Compound, Space group, System, Method, Remark, Result, experiment
ZrAgGa2, P4/mmm, biaxially strained by +1.5% in the (001) plane, DFT-LDA, -, "density of states within about 0.2 eV of the Fermi level 0.342 states/eV per atom; mean Fermi velocity 6.442 10⁵ m/s; energy relative to the unstrained cell 4.031 meV/atom; mean in-plane stress, positive in tension 2.563 GPa", -
Sn2Se, P63/mmc, -, HSE, -, density of states within about 0.2 eV of the Fermi level 0.373 states/eV per atom, -
CoRh2Pt, I-4m2, -, GGA-PBEsol, -, density of states within about 0.2 eV of the Fermi level 1.376 states/eV per atom; mean Fermi velocity 3.138 10⁵ m/s; spin polarisation near the Fermi level -14.43 %; shear modulus (Hill average) 138.1 GPa; Young's modulus (Hill average) 353.4 GPa; elastic constant C11 397.4 GPa, -
TaZnAl2, P4/mmm, -, GGA-PBEsol, -, density of states within about 0.2 eV of the Fermi level 0.438 states/eV per atom; mean Fermi velocity 6.182 10⁵ m/s; shear modulus (Hill average) 79.29 GPa; Young's modulus (Hill average) 199.5 GPa; elastic constant C11 215.6 GPa; elastic constant C12 111.5 GPa, -
Ge2Si3C3, Pm, -, DFT-LDA, -, density of states within about 0.2 eV of the Fermi level 0.159 states/eV per atom, -
PtCu, P4/nmm, -, r2SCAN+SOC, -, density of states within about 0.2 eV of the Fermi level 0.568 states/eV per atom; mean Fermi velocity 5.295 10⁵ m/s, -
AgZnIn2, Amm2, -, WC, -, density of states within about 0.2 eV of the Fermi level 0.326 states/eV per atom; mean Fermi velocity 11.40 10⁵ m/s, -
TbSF, P4/nmm, -, r²SCAN, -, density of states within about 0.2 eV of the Fermi level 1.720 states/eV per atom; spin polarisation near the Fermi level -100 %; largest spin moment on one atom 5.918 μB, -
PdPtAgGa, I4/mmm, +1% biaxial strain in the (001) plane, vdW-DF-cx, -, density of states within about 0.2 eV of the Fermi level 0.290 states/eV per atom, -
RbMoSeO6, P312, "ε_[11-20] = +3%, uniaxial", HSE, "doubtful: the k-mesh, or the interpolation on it, may be too coarse", density of states within about 0.2 eV of the Fermi level 0.156 states/eV per atom, -
Sc3As2S, Immm, -, N12-SX, "doubtful: the average over energy may be far from the value at the Fermi level itself, and can even change the other way", density of states within about 0.2 eV of the Fermi level 0.220 states/eV per atom, -
hexagonal Fe3Sn, -, sheared by +5.4% between the [11-20] and [0001] axes, GGA-PBEsol, -, density of states within about 0.2 eV of the Fermi level 0.665 states/eV per atom; spin polarisation near the Fermi level -10.96 %; largest spin moment on one atom 2.244 μB; energy relative to the unstrained cell 7.765 meV/atom; shear stress 3.409 GPa, "unstrained Fe3Sn (P63/mmc): ordered moment 2.27 μB (single crystal, for Fe, 2 K, SQUID saturation magnetisation per Fe)"
2H-VTe2, P6_3/mmc, -, r2SCAN+rVV10+SOC, -, "density of states within about 0.2 eV of the Fermi level 0.164 states/eV per atom; largest spin moment on one atom 1.236 μB; largest orbital moment on one atom, in size 0.011 μB", -
IrAgCu2, P4/mmm, 10 GPa, HSE, -, density of states within about 0.2 eV of the Fermi level 0.571 states/eV per atom; mean Fermi velocity 5.209 10⁵ m/s, -
TiMoS3Te, P3m1, -, DFT-LDA, -, density of states within about 0.2 eV of the Fermi level 0.473 states/eV per atom; largest spin moment on one atom 0.000 μB, -
ZrVMo, Imma, -, r²SCAN, -, "density of states within about 0.2 eV of the Fermi level 1.079 states/eV per atom; Drude plasma energy (mean over directions) 4.027 eV; resistivity times mean free path, ρλ (mean over directions) 10.16 10⁻¹⁶ Ω m²", -
Cd5SSe4, I4/mmm, -, GGA-PBEsol, -, density of states within about 0.2 eV of the Fermi level 0.276 states/eV per atom, -
Cu3BiSe4, P-43m, -, GGA-PBEsol, -, density of states within about 0.2 eV of the Fermi level 0.614 states/eV per atom; shear modulus (Hill average) 14.61 GPa; Young's modulus (Hill average) 40.85 GPa; elastic constant C11 80.84 GPa; elastic constant C12 60.03 GPa; elastic constant C44 18.34 GPa, -
SrMgPtGe2, I-4m2, "+2.25% biaxial strain in the (001) plane, other dimensions held", DFT-LDA, -, density of states within about 0.2 eV of the Fermi level 0.380 states/eV per atom, -
V2MoRe, F-43m, -, HSE03, -, density of states within about 0.2 eV of the Fermi level 0.390 states/eV per atom; mean Fermi velocity 7.053 10⁵ m/s, -
MoCoSi, P-62m, -, SCAN, "doubtful: the average over energy may be far from the value at the Fermi level itself, and can even change the other way", density of states within about 0.2 eV of the Fermi level 0.835 states/eV per atom, -
HfTaSi2C4, P3m1, -, GGA-PBEsol, -, density of states within about 0.2 eV of the Fermi level 0.377 states/eV per atom; shear modulus (Hill average) 61.02 GPa; Young's modulus (Hill average) 165.6 GPa; elastic constant C11 325.1 GPa; elastic constant C12 111.9 GPa; elastic constant C13 121.9 GPa, -
CaAgCu, P4/nmm, fixed CaMgCu cell, TM, -, density of states within about 0.2 eV of the Fermi level 0.484 states/eV per atom, -
Pb4Ge3Sn, P3m1, -, GGA-PBEsol, -, density of states within about 0.2 eV of the Fermi level 0.297 states/eV per atom, -